Calculated properties

Calculations on In₂Sb₂Se₃Te₃ (P2/m) with r2SCAN+D3(BJ) yield a volume of 29.0 Å³ per atom.

With DFT (r2SCAN), we obtain for Li2TlAsS4 (I-42m) (+0.5% biaxial strain in the (100) plane) a volume of 22.7 Å³ per atom.

With rev-vdW-DF2, we obtain for alpha-CF₄ (C2/c) (at 1.5 GPa) a volume of 11.2 Å³ per atom. Experimentally, CF4 (C2/c) at ambient pressure has a volume of 13.32 Å³/atom (diffraction).

Calculations on ordered Hf₂.₅Zr₀.₅Se₄ (P1) (-0.5% uniaxial strain parallel to [001]) with DFT (PBEsol) yield a volume of 21.2 Å³ per atom.

With MACE-MPA-0 (machine-learned potential), we obtain for Co₆Sn₅Al (Cmmm) a volume of 14.6 Å³ per atom.

Calculations on NaHTe (P21/m) with BEEF-vdW yield a volume of 24.9 Å³ per atom.

Calculations on β-Co with DFT (LDA) yield a volume of 10.1 Å³ per atom. Experimentally, it has a volume of 11.17 Å³/atom (diffraction).

Calculations on BaCaBiBr (R-3m) (-1.5% uniaxial strain along [1-100]) with PET-OMAD-S (machine-learned potential) yield a volume of 38.3 Å³ per atom.

Calculations on KBrCl₆ (C2/m) with DFT (PBEsol) (remark: doubtful: it relaxed to a cell whose proportions differ from the given one's by over 8%) yield a volume of 30.1 Å³ per atom.

With MACE-MPA-0 (machine-learned potential), we obtain for HfZr₃Ni₂Ge₂Si₂ (Cm) (-1.5% (010) biaxial strain) a volume of 16.1 Å³ per atom.

With DFT (r2SCAN), we obtain for Ba3P2O2Te6 (P-3m1) a volume of 35.0 Å³ per atom.

Calculations on LuInAl₂O₆ (P4/mmm) with DFT (PBEsol) yield a volume of 9.8 Å³ per atom.

Calculations on SrMg₂Hg₆ (Immm) with SevenNet-l3i5 (machine-learned potential) yield a volume of 26.0 Å³ per atom.

With DFT (LDA), we obtain for Ir₃Zn₄ (R3̄m) a volume of 14.4 Å³ per atom.

Calculations on C₈H₄Sb₂ (P2₁/c) with r2SCAN+D3(BJ) yield a volume of 16.6 Å³ per atom.

With BEEF-vdW, we obtain for Rh₃Ni₃Ru₂Al₈ (P4/mmm) a volume of 13.1 Å³ per atom.

Calculations on HgGa2Te2Se2 (P1) with SevenNet-l3i5 (machine-learned potential) yield a volume of 30.7 Å³ per atom.

With DFT (r2SCAN), we obtain for Lu₃O (P6₃/mcm) (-1.6% (101̄0) biaxial strain) a volume of 21.0 Å³ per atom.

Calculations on Fe₃Ge (Pm3̄n) with DFT (PBEsol) yield a volume of 11.8 Å³ per atom. Experimentally, Fe3Ge (P63/mmc) has a volume of 12.21 Å³/atom (diffraction).

With PET-OMat-S+D3(BJ) (machine-learned potential), we obtain for Ba₂PbZr₃O₉ (C2) (+1.2% (100) biaxial strain) a volume of 15.1 Å³ per atom.

Calculations on CaF2 (Fm-3m) with DFT (PBEsol) yield a volume of 13.3 Å³ per atom. In the lab, it shows a volume of 13.58 Å³/atom (diffraction).

With WC, we obtain for GeSe2 (P3121) a volume of 26.7 Å³ per atom.

Calculations on TaCo₃ (P6₃/mmc) with SevenNet-0 (machine-learned potential) yield a volume of 12.0 Å³ per atom. In the lab, TaCo3 (Pm-3m) shows a volume of 12.36 Å³/atom (diffraction).

Calculations on W₃NbSi₈ (Cmmm) with MACE-MPA-0 (machine-learned potential) yield a volume of 13.7 Å³ per atom.

Calculations on Li₇Cu (Fmmm) with HSE12 yield a volume of 18.0 Å³ per atom.

Calculations on AgC₂N₃ (Pnma) (at 4 GPa) with DFT (r2SCAN) yield a volume of 12.5 Å³ per atom. Measurements on AgC2N3 (Pnma) at ambient pressure find a volume of 14.53 Å³/atom (diffraction).

With DFT (r2SCAN), we obtain for Co6NiGe4 (P3m1) (remark: doubtful) a volume of 12.3 Å³ per atom.

Calculations on plattnerite (PbO₂) (+3% (001) biaxial strain) with DFT (PBEsol) yield a volume of 14.7 Å³ per atom. When unstrained PbO2 (P42/mnm) is measured, the volume is 13.88 Å³/atom (diffraction).

Calculations on Fe3CoN4 (P-43m) (+1% biaxial strain in the (001) plane) with DFT (r2SCAN) yield a volume of 9.4 Å³ per atom.

Calculations on ThSi2-type YSi₂ (I4₁/amd) (+1% (110) biaxial strain) with vdW-DF3-opt2 yield a volume of 19.4 Å³ per atom. In the lab, unstrained YSi2 (P6/mmm) shows a volume of 17.71 Å³/atom (diffraction).

Calculations on AgTaO₃ (C2/m) with CHGNet 0.3.0 (machine-learned potential) yield a volume of 14.0 Å³ per atom. Experiment gives AgTaO3 (R3c) a volume of 12.10 Å³/atom (diffraction).

With hybrid DFT (HSE06), we obtain for NaLiZnO₂ (P3m1) (-2.4% uniaxial strain parallel to [0001]) a volume of 10.7 Å³ per atom.